Calculated properties

Calculations on CdSnSiGeO7 (P1) (+2% biaxial strain in the (001) plane) with SevenNet-0+D3(BJ) (machine-learned potential) yield an elastic strain energy of 6.022 meV atom⁻¹ and a ⟨σ<sub>∥</sub>⟩ (tension positive) of 3.744 GPa.

With PBEsol, we obtain for matlockite-type SrFCl (P4/nmm) (-1.5% uniaxial strain along [100]) a directionally averaged hole effective mass (harmonic mean) of 1.418 m₀, an elastic strain energy of 1.086 meV atom⁻¹ and a uniaxial stress (tension positive) of -1.073 GPa.

With PET-MAD-S 1.6 (machine-learned potential), we obtain for Sc<sub>2</sub>BN<sub>3</sub> (P4/mmm) a lowest optical phonon frequency at Γ (imaginary shown as negative) of -687.5 cm⁻¹.

Calculations on HfZrSn<sub>2</sub>S<sub>8</sub> (P3m1) ((0001)-plane biaxial strain: +1.6%) with LDA yield a directionally averaged hole effective mass (harmonic mean) of 0.730 m₀, an elastic strain energy of 5.099 meV atom⁻¹ and a ⟨σ<sub>∥</sub>⟩ (tension positive) of 2.493 GPa.

With LDA, we obtain for TeMoO<sub>6</sub> (P4/mbm) (under 15 GPa) (remark: doubtful) a directionally averaged hole effective mass (harmonic mean) of 1.767 m₀.

With SevenNet-0 (machine-learned potential), we obtain for SSeTe₂Zn₄ (Pm) a bulk modulus B of 49 GPa.

Calculations on CaFCl (P4/nmm) ((001)-plane biaxial strain: +0.75%) with PBE (remark: doubtful) yield a directionally averaged hole effective mass (harmonic mean) of 1.609 m₀.

Calculations on Pb3P2As4Cl4 (P3m1) (at 2 GPa) with rev-vdW-DF2 yield an a of 6.284 angstrom, a unit-cell parameter c of 9.387 angstrom, a density of 5.820 g cm⁻³, an average nearest-neighbor distance of 2.407 angstrom, a minimum distance from Cl to its nearest neighbors of 2.137 angstrom and a longest center-to-vertex distance in the Cl coordination polyhedron of 2.598 angstrom.

With PBE, we obtain for In<sub>4</sub>GaSbAs<sub>4</sub> (I4mm) (remark: doubtful) an electronic density of states near the Fermi level (within about 0.2 eV) of 0.459 states/eV per atom.

With PET-OMat-S (machine-learned potential), we obtain for PdNiSi2 (Pmn21) a G<sub>Hill</sub> of 55.54 GPa and a VRH-averaged elastic modulus E of 148.3 GPa.

With PBE, we obtain for TiSi<sub>2</sub>O<sub>6</sub> (C2) ((001)-plane biaxial strain: +0.75%) a longest center-to-vertex distance in the Ti coordination polyhedron of 1.817 angstrom and a strain perpendicular to the (001) plane of -0.255 %.

With LDA, we obtain for Pb<sub>2</sub>TiMnO<sub>6</sub> (P4/mmm) a net magnetization of 0.30 Bohr magnetons per atom.

With PBE+D3(BJ), we obtain for In<sub>9</sub>Al<sub>2</sub>GaTe<sub>3</sub>Se<sub>9</sub> (P31m) ((0001)-plane biaxial strain: +2%) an a of 7.133 angstrom, a unit-cell parameter c of 16.70 angstrom, a density of 5.078 g cm⁻³, an average nearest-neighbor distance of 2.671 angstrom, a minimum distance from Ga to its nearest neighbors of 2.635 angstrom and a longest center-to-vertex distance in the Ga coordination polyhedron of 2.716 angstrom.

Calculations on SiC (P6<sub>3</sub>mc) with PBE yield an a of 3.095 angstrom, a unit-cell parameter c of 40.50 angstrom, a density of 3.172 g cm⁻³, an average nearest-neighbor distance of 1.895 angstrom, a minimum distance from C to its nearest neighbors of 1.894 angstrom and a longest center-to-vertex distance in the C coordination polyhedron of 1.904 angstrom. Measurements on SiC (phase not stated) find a density of 3.217 g/cm³ (298 K).

With PBE, we obtain for Sb<sub>2</sub>S<sub>2</sub>Te (I4/mmm) an atomic volume of 26.2 Å3/atom.

With PET-OMAD-S+D3(BJ) (machine-learned potential), we obtain for BaK<sub>2</sub>S<sub>2</sub> (P-3m1) a lowest optical phonon frequency at Γ (imaginary shown as negative) of 88.93 cm⁻¹.

Calculations on ZrSe<sub>2</sub> (Fm-3m) with PBE yield an average Fermi velocity of 3.296 10⁵ m/s.

With PET-OMat-S (machine-learned potential), we obtain for HfP (Fm-3m) a bulk modulus B of 139 GPa.

With PBEsol, we obtain for CuSn4 (Ccce) (-3% uniaxial strain along [010]) an atomic volume of 23.2 Å3/atom.

With HSE06@PBE, we obtain for Tl<sub>2</sub>TeCl<sub>6</sub> (Fm-3m) ((001)-plane biaxial strain: +1.5%) a computed bandgap of 2.96 eV.

Calculations on Sr<sub>2</sub>TiNbO<sub>6</sub> (P4/mmm) (uniaxially strained by -1.2% along [001]) with PBEsol yield an a of 3.973 angstrom, a unit-cell parameter c of 7.821 angstrom, a density of 5.541 g cm⁻³, an average nearest-neighbor distance of 2.115 angstrom, a minimum distance from Nb to its nearest neighbors of 1.971 angstrom and a longest center-to-vertex distance in the Nb coordination polyhedron of 1.987 angstrom.

Calculations on montroydite (HgO) with r2SCAN+D3(BJ) yield an atomic volume of 16.2 Å3/atom. As measured, it has a volume of 16.07 Å³/atom (diffraction).

With PBE, we obtain for Cd<sub>2</sub>BeSSe<sub>2</sub> (I-4m2) a density of 4.900 g cm⁻³, an average nearest-neighbor distance of 2.432 angstrom, an a of 4.007 angstrom, a unit-cell parameter c of 17.89 angstrom and an average distance from the Be site to its 4 nearest neighbors of 2.318 angstrom.

Calculations on PbS (Pnma) (lattice parameters set to SnS values) with rVV10 yield an average nearest-neighbor distance of 2.881 angstrom and an average distance from the Pb site to its 3 nearest neighbors of 2.922 angstrom.